Computed values

LaCuOS [P4/nmm] | BEEF-vdW | ΔHf -2.07 eV/atom
portlandite (Ca(OH)₂) | revPBE, Reuss's bound, as under hydrostatic pressure | bulk modulus B 5 GPa [measured: bulk modulus 32.2 GPa (single crystal, Brillouin scattering)]
CrAs [Pnma] | r2SCAN+rVV10 | second-order elastic constant C33 153 GPa | second-order elastic constant C44 104 GPa | second-order elastic constant C66 56.6 GPa
NiCO3 [R-3c] | BEEF-vdW (remark: in its own antiferromagnetic order) | net magnetic moment μ 0.00 μB/atom
AsI₃ [R3̄, rhombohedral] | LAK | calculated smallest direct band-gap energy Eg,dir 2.51 eV
MnB₄ [P2₁/c, monoclinic] | DFT-LDA | ΔHf -0.33 eV/atom
filled skutterudite CeFe₄P₁₂, on the r2SCAN structure | CAM-B3LYP | calculated smallest direct band-gap energy Eg,dir 4.08 eV [measured: optical gap 0.23 eV (filled skutterudite, optical)]
MgAl₂O₄ spinel [Fd3̄m, cubic] | r2SCAN+D3 (remark: the highest polar mode's) | ωTO(Γ) 685 cm^-1
MoF₅ [C2/m, monoclinic] | DFT (r2SCAN) | average volume per atom 14.6 Å^3/atom [measured: volume 14.65 Å³/atom (diffraction)]
B2 ScCu, on the r2SCAN structure | RPA | energy required to separate the solid into free neutral atoms 3.86 eV/atom
jeppeite (K₂Ti₆O₁₃) | revTPSS | a-axis lattice constant 15.679 Å | unit-cell parameter b 3.814 Å | lattice constant c 9.137 Å | unit-cell angle β 99.70 degrees
B2 ErAu | revPBE+D3 | ΔHf -0.85 eV/atom
cadmium ferrite (CdFe₂O₄) | PBE+U | calculated smallest direct band-gap energy Eg,dir 1.87 eV [measured: CdFe2O4 (alloy, Fd-3m): smallest direct gap 2.1 eV (film, 130 nm, optical absorption)]
colquiriite LiCaAlF₆ | vdW-DF3-opt2 | ΔHf -3.75 eV/atom
cubic BAs [F-43m] | DFT (PBEsol) | calculated bandgap energy 1.08 eV [measured: band gap 1.82 eV (zincblende)]
Ta₂AlC MAX phase [P6₃/mmc, hexagonal] | RPBE (remark: without LO-TO splitting) | highest optical phonon frequency at Γ 650 cm^-1
MgCr2O4 [Cmcm] | SCAN | ΔHf -2.63 eV/atom [measured: MgCr2O4 (Fd-3m): formation enthalpy -426.3 kcal/mol (298 K)]
Bi12GeO20 [I23] | SCAN | calculated smallest direct band-gap energy Eg,dir 3.03 eV
CsAg₅Te₃ [P4₂/mnm, tetragonal] | revPBE+D3 | calculated bandgap energy 0.00 eV
zincblende CdTe | HSEsol | bulk modulus B 44 GPa [measured: bulk modulus 42.4 GPa]
Ca₁₀Ge₁₆B₆O₅₁ [Pba2, orthorhombic] | RPBE | average volume per atom 12.1 Å^3/atom
BaSm₂Ti₄O₁₂ [Pm, monoclinic] | DFT-LDA | electronic dielectric constant 6.17
antifluorite Li₂O | optB88-vdW | polycrystalline shear modulus G 72.3 GPa | aggregate Young's modulus 168 GPa | isotropic transverse contraction ratio 0.162 | second-order elastic constant C11 208 GPa | second-order elastic constant C12 20.1 GPa | second-order elastic constant C13 20.1 GPa [measured: Young's modulus 140 GPa (ceramic), C11 216 GPa, C12 21.5 GPa (300 K, inelastic neutron scattering)]
Ni2ZrAl [Fm-3m] | revPBE | m_spin(Ni) 0.00 μB
B2 YCu | vdW-DF-cx | ΔHf -0.26 eV/atom [measured: formation enthalpy -39 kJ/mol]
Ba₃Ho₂P₄S₁₆ [Pbcn, orthorhombic] | rev-vdW-DF2 | a-axis lattice constant 19.030 Å | unit-cell parameter b 10.220 Å | lattice constant c 12.572 Å [measured: a = 19.088, b = 10.248, c = 12.565 Å (293 K, diffraction, on the paper's own axes)]
Cs₂HfF₆ [P3̄m1, trigonal] | DFT (PBE) (remark: the highest polar mode's) | ωTO(Γ) 445 cm^-1
Hf₂InC MAX phase | RPBE | ΔHf -0.67 eV/atom
Bi₂MnTe₄ [R3̄m, rhombohedral] | SCAN | a-axis lattice constant 4.313 Å | lattice constant c 41.878 Å [measured: a = 4.334, c = 40.931 Å (room-temperature powder XRD)]
Nb₂CAs MAX phase | HSEsol | average volume per atom 13.9 Å^3/atom
ZrTe3O8 [Ia-3] | RPBE | a-axis lattice constant 11.931 Å [measured: a = 11.308 Å (293 K, diffraction)]
EuBiW₂O₉ [Pnma, orthorhombic] | optB88-vdW | m_spin(Eu) 5.98 μB